We ran GGA-PBEsol on tantalum tetratelluride (P4/mcc, #124) (remark: without LO-TO splitting) and found that its highest phonon wavenumber at q = 0 (without LO–TO splitting) is 181 cm⁻¹.
We ran SevenNet-0 (machine-learned potential) on Ta2WCu (Fm-3m, #225) (remark: without LO-TO splitting) and found that its highest phonon wavenumber at q = 0 (without LO–TO splitting) is 136 cm⁻¹.
We ran HSE on Y2NiAuC (P4/mmm, #123) (remark: without LO-TO splitting) and found that its highest phonon wavenumber at q = 0 (without LO–TO splitting) is 704 cm⁻¹.
When CoNi2Ga (P4/mmm, #123) is calculated with HSE (remark: doubtful; without LO-TO splitting), the highest phonon wavenumber at q = 0 (without LO–TO splitting) is 274 cm⁻¹.
We ran GGA-PBEsol on pyrite-type GeN2 (Pa-3) (remark: without LO-TO splitting) and found that its highest phonon wavenumber at q = 0 (without LO–TO splitting) is 993 cm⁻¹.
We ran r²SCAN on SnCd2Te3 (Ama2, #40) (remark: without LO-TO splitting) and found that its highest phonon wavenumber at q = 0 (without LO–TO splitting) is 116 cm⁻¹.
We ran r²SCAN on SrInGeH (P3m1, #156) (remark: without LO-TO splitting) and found that its highest phonon wavenumber at q = 0 (without LO–TO splitting) is 1078 cm⁻¹.
We ran vdW-DF2 on Ta2W2Ag (I4/mmm) (remark: doubtful: it relaxed to a cell whose proportions differ from the given one's by over 8%; without LO-TO splitting) and found that its highest phonon wavenumber at q = 0 (without LO–TO splitting) is 193 cm⁻¹.
When SrCuAsF (P4/nmm, #129) is calculated with SevenNet-0 (machine-learned potential) (remark: without LO-TO splitting), the highest phonon wavenumber at q = 0 (without LO–TO splitting) is 278 cm⁻¹.
We ran HSE on rutile germanium dioxide (under +3.6% shear between [001] and [100]) (remark: without LO-TO splitting) and found that its highest phonon wavenumber at q = 0 (without LO–TO splitting) is 868 cm⁻¹. Measurements on unstrained GeO2 (rutile, P42/mnm) find a highest zone-centre phonon of 870 cm⁻¹ (B2g Raman).
When tin monosulfide (Fm-3m, #225) (fixed ZnS cell) is calculated with GGA-PBEsol (remark: without LO-TO splitting), the highest phonon wavenumber at q = 0 (without LO–TO splitting) is 286 cm⁻¹.
We ran GGA-PBEsol on TlAsTe2 (R3m, #160) (remark: without LO-TO splitting) and found that its highest phonon wavenumber at q = 0 (without LO–TO splitting) is 173 cm⁻¹.
When Si3C (P-3m1) (+3% uniaxial strain along [11-20]) is calculated with HSE (remark: without LO-TO splitting), the highest phonon wavenumber at q = 0 (without LO–TO splitting) is 772 cm⁻¹.
We ran r²SCAN on PdAg4Sn (C2/m, #12) (remark: without LO-TO splitting) and found that its highest phonon wavenumber at q = 0 (without LO–TO splitting) is 171 cm⁻¹.
When GeInSbSe (P3m1, #156) (fixed GeGaSbSe cell) is calculated with r2SCAN+D3(BJ) (remark: without LO-TO splitting), the highest phonon wavenumber at q = 0 (without LO–TO splitting) is 278 cm⁻¹.
When Hf2ZrS6 (Cm, #8) (+2% [100] uniaxial strain, lateral dimensions fixed) is calculated with GGA-PBEsol (remark: without LO-TO splitting), the highest phonon wavenumber at q = 0 (without LO–TO splitting) is 392 cm⁻¹.
When Hf3Rh (Fm-3m, #225) (fixed Nb3Rh cell) is calculated with BEEF-vdW (remark: without LO-TO splitting), the highest phonon wavenumber at q = 0 (without LO–TO splitting) is 172 cm⁻¹.
We ran PET-OMat-S (machine-learned potential) on BaCaIrAgN (Imma, #74) (remark: without LO-TO splitting) and found that its highest phonon wavenumber at q = 0 (without LO–TO splitting) is 819 cm⁻¹.
When zircon-type ScVO4 (I41/amd) (at 4 GPa) is calculated with HISS (remark: without LO-TO splitting), the highest phonon wavenumber at q = 0 (without LO–TO splitting) is 1016 cm⁻¹. As measured, ScVO4 (I41/amd) at ambient pressure has a highest zone-centre phonon of 914.2 cm⁻¹ (powder, Raman).
When BaCu2HfS4 (I222, #23) (fixed BaCu2HfSe4 cell) is calculated with r²SCAN (remark: without LO-TO splitting), the highest phonon wavenumber at q = 0 (without LO–TO splitting) is 348 cm⁻¹.
We ran r²SCAN on BaRh2Sn (R-3m, #166) (remark: without LO-TO splitting) and found that its highest phonon wavenumber at q = 0 (without LO–TO splitting) is 211 cm⁻¹.
We ran r²SCAN on β-aluminum titanate (-1.2% uniaxial strain parallel to [010]) (remark: without LO-TO splitting) and found that its highest phonon wavenumber at q = 0 (without LO–TO splitting) is 909 cm⁻¹.
We ran GGA-PBEsol on BaPb2N2 (P-3m1, #164) (remark: without LO-TO splitting) and found that its highest phonon wavenumber at q = 0 (without LO–TO splitting) is 457 cm⁻¹.
When Cs2SrCdBi2 (P-4m2, #115) (fixed Cs2SrMgBi2 cell) is calculated with GGA-PBEsol (remark: without LO-TO splitting), the highest phonon wavenumber at q = 0 (without LO–TO splitting) is 138 cm⁻¹.
We ran GGA-PBEsol on Ca3CuAg2 (P4/mmm, #123) (remark: without LO-TO splitting) and found that its highest phonon wavenumber at q = 0 (without LO–TO splitting) is 184 cm⁻¹.
We ran HSE on BaAuCd3 (I4mm, #107) (remark: without LO-TO splitting) and found that its highest phonon wavenumber at q = 0 (without LO–TO splitting) is 119 cm⁻¹.
We ran MACE-MPA-0 (machine-learned potential) on LaNbS4 (I4_1/a, #88) (remark: without LO-TO splitting) and found that its highest phonon wavenumber at q = 0 (without LO–TO splitting) is 376 cm⁻¹.
When Hg2STe (R3m, #160) is calculated with MACE-MPA-0 (machine-learned potential) (remark: without LO-TO splitting), the highest phonon wavenumber at q = 0 (without LO–TO splitting) is 240 cm⁻¹.
We ran r2SCAN+D3(BJ) on copper(I) tetracyanoborate (P-43m, #215) ((111) in-plane biaxial strain of +2.4%, no out-of-plane cell relaxation) (remark: without LO-TO splitting) and found that its highest phonon wavenumber at q = 0 (without LO–TO splitting) is 2288 cm⁻¹.
We ran optPBE-vdW on VMnFeSn (F-43m, #216) (remark: without LO-TO splitting) and found that its highest phonon wavenumber at q = 0 (without LO–TO splitting) is 275 cm⁻¹.
We ran HSE on LaAl2Si2 (P-3m1) (+1% biaxial strain in the (0001) plane) (remark: without LO-TO splitting) and found that its highest phonon wavenumber at q = 0 (without LO–TO splitting) is 367 cm⁻¹.
When MgLaZnIn (F-43m, #216) is calculated with GGA-PBEsol (remark: without LO-TO splitting), the highest phonon wavenumber at q = 0 (without LO–TO splitting) is 180 cm⁻¹.